Compound, Space group, Case, Method, Remark, Calculated opt. band gap [eV], expt.
Sm2Ti2O5S2, I4/mmm, on the r2SCAN structure, "r2SCAN with independent particles and HSE06's gap, where absorption reaches 1 per μm", 4f levels left out, 2.80, band gap = 2.13 eV
chalcopyrite ZnGeAs2, I-42d, on the r2SCAN structure, "G0W0 and the Wannier-Mott model, for the lowest exciton, which may be dark or indirect", with the binding by the Wannier–Mott model, 1.02, "band gap = 1.15 eV (chalcopyrite, 300 K)"
Hg₃AsS₄Cl, P6₃mc, structure from r2SCAN relaxation, "G0W0 and the Bethe-Salpeter equation, for the lowest exciton, which may be dark or indirect", "estimated for the indirect exciton, with the direct one at 2.80 eV", 2.36, band gap = 2.41 eV (optical absorption)
anduoite (ruthenium diarsenide), -, structure from r2SCAN relaxation, "G0W0 and the Wannier-Mott model, for the lowest exciton, which may be dark or indirect", "estimated for the indirect exciton, with the direct one at 1.09 eV, and with the binding by the Wannier–Mott model", 0.83, "band gap = 0.69 eV (powder, temperature-dependent resistivity)"
palladium thiophosphate (Pd₃P₂S₈), P3̄m1, lattice parameters and atomic positions from r2SCAN+rVV10, "r2SCAN+rVV10 with independent particles and HSE06's gap, where absorption reaches 1 per μm", "by direct transitions alone, 0.20 eV above the indirect gap", 2.80, band gap = 2.12 eV
C-type gadolinia, -, structure from r2SCAN relaxation, "r2SCAN with independent particles and HSE06's gap, where absorption reaches 1 per μm", -, 5.36, band gap = 5.3 eV (approximate)
spinel tin nitride, -, structure from r2SCAN relaxation, "G0W0 and the Wannier-Mott model, for the lowest exciton, which may be dark or indirect", with the binding by the Wannier–Mott model, 1.55, "band gap = 1.55 eV (γ, spinel)"
Li2WO3(TeO3), P21/c, on the r2SCAN structure, "G0W0 and the Bethe-Salpeter equation, for the lowest exciton, which may be dark or indirect", -, 4.48, -
delta-NaAsSe₂, -, lattice parameters and atomic positions from r2SCAN+rVV10, "r2SCAN+rVV10 with independent particles and HSE06's gap, where absorption reaches 1 per μm", -, 1.79, "NaAsSe2 (Pc): band gap = 1.75 eV (powder, optical absorption edge)"
lead sesquioxide (Pb₂O₃), P2₁/c, structure from r2SCAN relaxation, "r2SCAN with independent particles and HSE06's gap, where absorption reaches 1 per μm", "by direct transitions alone, 0.22 eV above the indirect gap", 2.22, -
Tl2CeP2S7, P21/c, on the r2SCAN+rVV10 structure, "r2SCAN+rVV10 with independent particles and HSE06's gap, where absorption reaches 1 per μm", -, 3.74, -
Na₂ZnGe₂S₆, Cc, structure from r2SCAN relaxation, "r2SCAN with independent particles and HSE06's gap, where absorption reaches 1 per μm", -, 3.63, band gap = 3.25 eV
Cs2ZnGe3Se8, P212121, on the r2SCAN+rVV10 structure, "r2SCAN+rVV10 with independent particles and HSE06's gap, where absorption reaches 1 per μm", -, 2.47, band gap = 2.31 eV (orthorhombic)
gamma-copper(I) bromide, -, structure from r2SCAN relaxation, "r2SCAN with independent particles and HSE06's gap, where absorption reaches 1 per μm", -, 2.21, band gap = 3.08 eV (direct)
chalcopyrite lithium gallium telluride, -, lattice parameters and atomic positions from r2SCAN+rVV10, "G0W0 and the Wannier-Mott model, for the lowest exciton, which may be dark or indirect", "estimated for the indirect exciton, with the direct one at 3.00 eV, and with the binding by the Wannier–Mott model", 2.91, band gap = 2.31 eV (chalcopyrite)
pyrope garnet Mg₃Al₂Si₃O₁₂, -, structure from r2SCAN relaxation, "G0W0 and the Bethe-Salpeter equation, for the lowest exciton, which may be dark or indirect", -, 8.02, "band gap = 8.7 eV (pyrope, 300 K, normal-incidence specular reflectance)"
CsCl-type cesium auride, Pm3̄m, structure from r2SCAN relaxation, "r2SCAN with independent particles and HSE06's gap, where absorption reaches 1 per μm", "by direct transitions alone, 0.67 eV above the indirect gap", 1.84, band gap = 2.5 eV
lead(II) fluoride (PbF₂), Fm3̄m, structure from r2SCAN relaxation, "r2SCAN with independent particles and HSE06's gap, where absorption reaches 1 per μm", "by direct transitions alone, 0.13 eV above the indirect gap", 5.86, "band gap = 5.84 eV (298 K, reflectance)"
vanadyl molybdate (VMoO₅), P4/n, at the r2SCAN+U+rVV10 geometry, "r2SCAN+U+rVV10 with independent particles and HSE06's gap, where absorption reaches 1 per μm", -, 3.24, band gap = 1.6 eV (photoacoustic spectroscopy)
InAlP2, I-42d, on the r2SCAN structure, "G0W0 and the Wannier-Mott model, for the lowest exciton, which may be dark or indirect", with the binding by the Wannier–Mott model, 2.53, "In0.5Al0.5P (zincblende random alloy, F-43m): smallest direct gap = 2.6 eV (film, low-temperature optical absorption)"
cubic zinc sulphide, -, structure from r2SCAN relaxation, "r2SCAN with independent particles and G0W0's gap, where absorption reaches 1 per μm", -, 3.75, "band gap = 3.7 eV (zincblende, 300 K)"
strontium copper oxychloride (Sr₂CuO₂Cl₂), I4/mmm, structure from r2SCAN relaxation, "r2SCAN with independent particles and HSE06's gap, where absorption reaches 1 per μm", "by direct transitions alone, 0.82 eV above the indirect gap", 3.54, "optical gap = 2.0 eV (roughly, at the peak of the charge-transfer exciton, at an unstated temperature, from the optical absorption spectrum)"
cesium silver bismuth bromide double perovskite, -, lattice parameters and atomic positions from r2SCAN+rVV10, "r2SCAN+rVV10 with independent particles and HSE06's gap, where absorption reaches 1 per μm", "by direct transitions alone, 1.13 eV above the indirect gap", 3.20, "band gap = 1.95 eV (double perovskite, single crystal, indirect)"
β-NaFeO2-type lithium thioindate, -, structure from r2SCAN relaxation, "r2SCAN with independent particles and HSE06's gap, where absorption reaches 1 per μm", -, 3.34, "band gap = 3.57 eV (orthorhombic, direct)"